First-principles data

GLLB-SC run on (110) zincblende GaAs surface (#216), 14.2 Å film finished: calculated energy gap = 1.36 eV; vs experimental value: bulk GaAs (cubic, F-43m): band gap = 1.4 eV (298 K)
r2SCAN+rVV10 run on trigonal AlBNSb (#156) finished: calculated energy gap = 0.00 eV
PBEsol run on Hf2Ta3C5 (Immm), (010) surface, 6.8 Å film finished: calculated energy gap = 0.00 eV
LDA run on (11-20) rhombohedral AlB3P2As2 surface (#160), 3.4 Å film finished: calculated energy gap = 1.34 eV
HSE06@PBE run on tetragonal Ga3Cs (#119) finished: calculated energy gap = 0.28 eV
PBEsol run on (100) tetragonal Co2ThSi2 surface (#139), 8.0 Å film finished: calculated energy gap = 0.00 eV
LDA run on (110) orthorhombic VScGe4 surface (#22), 8.8 Å film finished: calculated energy gap = 0.00 eV
PBE run on tetragonal YScN2 (#123) finished: calculated energy gap = 0.00 eV
PBE run on (10-11) hcp Rh surface (#194), 8.3 Å film finished: calculated energy gap = 0.00 eV; vs experimental value: bulk Rh (Fm-3m): band gap = 0 eV (a metal, no gap)
PBEsol run on TiCoSi4 (Amm2), (010) surface, 3.5 Å film finished: calculated energy gap = 0.00 eV
rSCAN run on CaO, slab model of the (001) surface, about 14 Å thick, with Mg for the outermost Ca finished: calculated energy gap = 3.48 eV
HSE06@PBE run on rhombohedral PbBrI (#160) finished: calculated energy gap = 3.11 eV
PBE run on TaNbCN (Cm), (010) surface, 6.0 Å film finished: calculated energy gap = 0.00 eV
PBE run on 3R-InAgO2 finished: calculated energy gap = 0.21 eV; vs experimental value: band gap = 1.9 eV (α, delafossite)
PBE run on (11-20) rhombohedral ZnGeN2 surface (#160), 6.4 Å film finished: calculated energy gap = 0.71 eV; vs experimental value: ZnGeN2 (Pna21): band gap = 3.4 eV (vapor-liquid-solid grown, photoluminescence)
LDA (VWN) run on MnFeO2 (I41/amd), (001) surface, 8.9 Å film finished: calculated energy gap = 0.00 eV
PBEsol run on (11-20) trigonal Pb2SSe surface (#156), 8.4 Å film finished: calculated energy gap = 0.77 eV; vs experimental value: bulk PbS0.5Se0.5 (alloy, Fm-3m): band gap = 0.33 eV (300 K)
r²SCAN run on β-ThCl4 finished: calculated energy gap = 4.19 eV
LDA run on (001) B20 MnSi surface, 11.2 Å film finished: calculated energy gap = 0.00 eV; vs experimental value: bulk MnSi (P213): band gap = 0 eV (a metal, no gap)
PBE run on Y2ScInN4 (R-3m), (11-20) surface, 6.7 Å film finished: calculated energy gap = 1.05 eV
PBE run on (11-20) rhombohedral Zn2SSe surface (#160), 3.9 Å film finished: calculated energy gap = 2.66 eV
r²SCAN run on Li2TaNbO6 (R3) finished: calculated energy gap = 4.07 eV
SCAN run on tetragonal Ga3InAl4N8 (#81) finished: calculated energy gap = 2.70 eV
MS2 run on orthorhombic AlIn2As2Sb (#44) finished: calculated energy gap = 0.31 eV
PBE0@PBE run on rhombohedral HgZnSSe (#160) finished: calculated energy gap = 1.90 eV
PBEsol run on Ga2In2Te3Se, nanosheet finished: calculated energy gap = 1.58 eV
PBE run on ZrTiO4 (C2/m) finished: calculated energy gap = 3.30 eV; vs experimental value: ZrTiO4 (alloy, Pbcn): band gap = 3.65 eV (diffuse reflectance at room temperature)
r2SCAN+rVV10 run on TaSnSe4 (P2/m), sheet, 4 layers finished: calculated energy gap = 0.00 eV
HSE06@PBE run on (001) monoclinic Ge4Si surface (#12), 5.5 Å film, hydrogen-capped finished: calculated energy gap = 2.75 eV; vs experimental value: bulk Ge0.8Si0.2 (diamond, random alloy, Fd-3m): band gap = 0.85 eV (300 K)
PBE run on orthorhombic Co2CSe (#31) finished: calculated energy gap = 0.00 eV
PBE run on (001) monoclinic CoIrSi2 surface (#4), 18.5 Å film finished: calculated energy gap = 0.00 eV
HSE06@PBE run on (001) c-Na3SbS4 surface, 10.7 Å film finished: calculated energy gap = 3.17 eV